DFT results

Formula & Symmetry & System & Method & Computed band-gap energy [eV] & experimental value \\
\hline
orthorhombic Pt3Cu2La & Cmmm & - & HSEsol & 0.0 & - \\
cubic CdNi4Yb & F-43m & - & r2SCAN & 0.0 & - \\
tetragonal GdOH & P4/nmm & - & TASK & 2.2 & - \\
PtFe2Ni & R-3m & - & optB86b-vdW & 0.0 & - \\
orthorhombic Al2NP & Pmn21 & biaxially strained by +1% in the (001) plane & r²SCANh & 1.2 & - \\
WMnFeAl & F-43m & - & AM05+SOC & 0.0 & - \\
orthorhombic B2Al2N3As & Pmm2 & - & LAK & 0.0 & - \\
SrClBr & P4/nmm & - & SCAN & 4.8 & - \\
trigonal SiP & P-3m1 & biaxially strained by +2% in the (0001) plane & LDA & 0.0 & unstrained SiP (Cmc21): band gap = 1.71 eV \\
orthorhombic AlLi2 & Cmcm & at the lattice parameters of Li2Ga & HSE06 & 0.0 & - \\
hexagonal AlMgB4 & P6/mmm & - & TM & 0.0 & AlMgB4 (phase not stated): band gap = 0 eV (a metal, no gap) \\
monoclinic AlGaIn2As3P & Cm & biaxially strained by -1% in the (001) plane & DD-RSH-CAM & 1.4 & - \\
tetragonal SnRaLiNaSe4 & I-4 & +1.2% [001] uniaxial strain & HSE06 & 2.9 & - \\
Sb2SSeTe & P21/m & +2% biaxial strain in the (010) plane & HLE16 & 0.9 & - \\
hexagonal MoZnN2 & P63/mmc & biaxially strained by +1.5% in the (10-10) plane & HSE12s & 0.8 & - \\
zinc-blende SiGe & F-43m & -1.2% biaxial strain in the (110) plane & TPSSh & 0.9 & Si0.5Ge0.5 (alloy, amorphous): optical gap = 1.45 eV (film, hydrogenated a-Si,Ge:H, about 50 at.% Ge, glow discharge, Tauc plot) \\